DFT results

Formula & Symmetry & Case & Functional & Remark & Result & experimental value \\
\hline
AlAs2Ga2N & Cm, no. 8 & - & MACE-MPA-0 (machine-learned potential) & without LO-TO splitting & highest phonon wavenumber at q = 0 (without LO–TO splitting) 515 cm^-1 & - \\
HfTe (hafnium telluride) & P4/nmm, no. 129 & Mo incorporated on the Hf sublattice (Mo_Hf), 1 out of 16 & r2SCAN+D3(BJ) & - & DOS within ~0.4 eV of EF 0.503 states/eV per atom & - \\
intermetallic Pt5AlSn & P4/mmm, no. 123 & neutral Al vacancy (V_Al), periodic cell with 28 atoms & TM & - & DOS within ~0.4 eV of EF 0.683 states/eV per atom & - \\
Co2FeSi & Fm-3m & - & N12 & - & DOS within ~0.4 eV of EF 1.258 states/eV per atom; maximum site-projected spin moment 2.614 μB & ordered moment = 2.6 μB (L2_1 full Heusler, for Fe, 300 K, XMCD at L2) \\
intermetallic TaMo & C2/m, no. 12 & - & MACE-MPA-0 (machine-learned potential) & - & formation energy per atom -0.16 eV per atom & - \\
MgTe (magnesium telluride) & Pmmn, no. 59 & (010)-oriented surface, thickness t = 14.0 Å & DFT (PBEsol) & - & E_vac − E_CBM 3.41 eV & - \\
intermetallic Fe3PtPdNi3 & P4mm, no. 99 & neutral Ni-on-Fe antisite (Ni_Fe) (next to 4 Fe, 4 Ni and 4 Pd), relative to the pure elements, supercell of 32 atoms & r2SCAN+rVV10 & - & defect formation energy 0.23 eV & - \\
LaAu3As2 & P-1 & (010) surface, 14.1 Å film & r2SCAN meta-GGA & doubtful: it includes the strain energy of another functional's geometry & surface energy σ 0.44 J m⁻² & - \\
Ta4BiS7 (tantalum bismuth sulfide) & C2/m, no. 12 & pair in the close arrangement & HSE06+D3(BJ) & doubtful: it includes the strain energy of another functional's geometry & pair interaction energy (negative = attractive) -0.222 eV & - \\
CuHgIS & Pna21, no. 33 & (010)-oriented surface, thickness t = 12.5 Å & HSE06 hybrid DFT & - & surface energy σ 0.21 J m⁻² & - \\
intermetallic Ti3Ni2 & P4/mmm, no. 123 & (110)-oriented surface, thickness t = 8.4 Å & mBEEF & doubtful: it includes the strain energy of another functional's geometry & surface energy σ 1.67 J m⁻² & - \\
ZnWO4 & P2/c & Hf substituting for W, 1 in 4 & r2SCAN meta-GGA & - & lattice constant a 4.676 Å; cell length b 5.704 Å; unit-cell parameter c 4.975 Å; mean distance between the dopant and its 6 nearest neighbours 2.090 Å; relative change in volume per atom 0.932 % & - \\